Computed values

Q: What does r2SCAN+U give for SrLaCrO4 (I4mm)?
A: The net magnetization is 0.00 μB/atom.

Task: estimate the r2SCAN result for Sr5Ta4O15 (P-3c1).
Answer: εs 34.1
Measurements on Sr5Ta4O15 (P-3m1) find a static permittivity of 41 (powder, microwave resonator).

Q: What does r2SCAN+rVV10 give for K3AcBi2S6 (C2/m) (absolute temperature 300 K)?
A: The phononic part of the thermal conductivity for heat flow along the crystallographic a axis is 1.7 W/m-K, the κL,b is 1.5 W/m-K and the lattice thermal conductivity along the c axis is 1.1 W/m-K.

Task: estimate the r2SCAN result for cubic perovskite cesium cadmium fluoride (Pm-3m).
Answer: F_vib including zero-point energy at 50 K 31 meV per atom, F_vib including zero-point energy at 100 K 27 meV per atom, F_vib including zero-point energy at 200 K 6 meV per atom, F_vib including zero-point energy at 298 K -25 meV per atom, F_vib including zero-point energy at 600 K -164 meV per atom and F_vib including zero-point energy at 1000 K -407 meV per atom